compound, space group, system, method, remark, result, experiment
ZnWV, "P3m1, No. 156", under biaxial strain of -2% in the (11-20) plane, BEEF-vdW, -, "density of states within about 0.2 eV of the Fermi level 0.746 states/eV per atom; mean Fermi velocity 3.036 10⁵ m/s; energy relative to the unstrained cell 14.44 meV/atom; mean in-plane stress, positive in tension -8.267 GPa", -
GaCr2C MAX phase, "P63/mmc, No. 194", -, revTPSS, -, reflectance at 589 nm 49.00 %; refractive index at 589 nm 4.117; extinction coefficient at 589 nm 2.471; refractive index at 193 nm 1.644; extinction coefficient at 193 nm 3.236, -
AlFeMn, "I4mm, No. 107", -, SevenNet-l3i5 (machine-learned potential), doubtful: it relaxed to a cell whose proportions differ from the given one's by over 8%; without LO-TO splitting, highest zone-center phonon frequency 366 cm-1, -
ordered Cd0.75Hg0.25Se, "Amm2, No. 38", -, CHGNet 0.3.0 (machine-learned potential), -, volume 30.1 Å³/atom, -
ordered Ge0.875Si0.125C, "R3m, No. 160", under an applied pressure of 1.5 GPa, MS0, -, computed band gap 0.00 eV, -
CrC, "I41/amd, No. 141", at the lattice parameters of CrB, GGA-PBEsol, "doubtful: a control may not isolate what it is meant to, or may not be quite as described", mean distance to the nearest neighbour 1.908 Å; mean distance from the C site to its 2 nearest neighbours 1.979 Å, -
CuSbSeTe, "R-3m, No. 166", -, mTASK, -, mean electron effective mass 0.17 m_e, -
WFeO4, "P-1, No. 2", at the lattice parameters of CuWO4, BLYP, -, density of states within about 0.4 eV of the Fermi level 0.501 states/eV per atom; spin polarisation near the Fermi level -99.80 %; largest spin moment on one atom 3.598 μB, "WFeO4 (P2/c): ordered moment 4.75 μB (for Fe, at 30 K, by neutron diffraction, on a powder)"
CrS, "P63/mmc, No. 194", -, r²SCAN, not the ground state, density of states within about 0.2 eV of the Fermi level 0.421 states/eV per atom; mean Fermi velocity 2.821 10⁵ m/s; spin polarisation near the Fermi level 76.23 %; largest spin moment on one atom 3.519 μB, "CrS (monoclinic, C2/c): ordered moment 3.4 μB (for Cr, neutron diffraction)"
ordered Ba0.5Sr0.5Ge2, "P2/m, No. 10", -, DFT-LDA, doubtful: it includes the strain energy of another functional's geometry, formation energy -0.63 eV/atom, -
GaCdAg6, "P4/mmm, No. 123", at the lattice parameters of Ag6ZnGa, DFT-LDA, -, density of states within about 0.2 eV of the Fermi level 0.289 states/eV per atom, -
PuPt, Cmcm, -, PBEsol+SOC, -, "density of states within about 0.2 eV of the Fermi level 3.119 states/eV per atom; largest spin moment on one atom 4.647 μB; largest orbital moment on one atom, in size 2.678 μB", -
Sn2Ga4FeSc2, "I4/mmm, No. 139", -, GGA-PBEsol, -, formation energy -0.48 eV/atom, -
Pt6InAl, P4/mmm, -, WC, -, computed band gap 0.00 eV, -
ordered Si0.5Ge0.5, "P-6m2, No. 187", -, MACE-MPA-0 (machine-learned potential), -, shear modulus (Hill average) 46.70 GPa; Young's modulus (Hill average) 117.8 GPa; elastic constant C11 146.1 GPa; elastic constant C12 55.54 GPa; elastic constant C13 41.03 GPa; elastic constant C33 175.2 GPa, -
AlZr2O, "P63/mmc, No. 194", at the lattice parameters of Ti2AlO, HISS, -, computed band gap 0.00 eV, -
Hf4Si2CO, P-3m1, -, SOGGA, -, computed band gap 0.00 eV, -
Y5N, "R-3m, No. 166", -, SevenNet-l3i5 (machine-learned potential), -, volume 27.4 Å³/atom, -
ZnHg2Cd3Te6, "P3m1, No. 156", under biaxial strain of +2.4% in the (0001) plane, GGA-PBEsol, -, volume 34.1 Å³/atom, -
Ce2N2Cl5, "Cmmm, No. 65", under an applied pressure of 3 GPa, optB88-vdW, "doubtful: the run may have ended in a false, metastable or unconverged electronic or spin state", volume 25.0 Å³/atom, -
Gd2CoAl4Si2, I4/mmm, -, PET-OMat-S (machine-learned potential), -, elastic constant C44 53.92 GPa; Poisson's ratio (Hill average) 0.213; longitudinal speed of sound in a polycrystal 5.663 km/s; transverse speed of sound in a polycrystal 3.420 km/s; elastic Debye temperature 427.0 K, -
InTe, Fm-3m, -, AM05, -, density of states within about 0.2 eV of the Fermi level 0.474 states/eV per atom; mean Fermi velocity 9.789 10⁵ m/s, -
SnZn2Rh4Fe, "P4/mmm, No. 123", -, GGA-PBEsol, -, volume 13.9 Å³/atom, -
ordered Ge0.8Sn0.2S0.2Te0.4Se0.4, "C2/m, No. 12", -, SevenNet-0 (machine-learned potential), -, lowest optical phonon at the zone centre (negative if imaginary) -101.5 cm⁻¹, -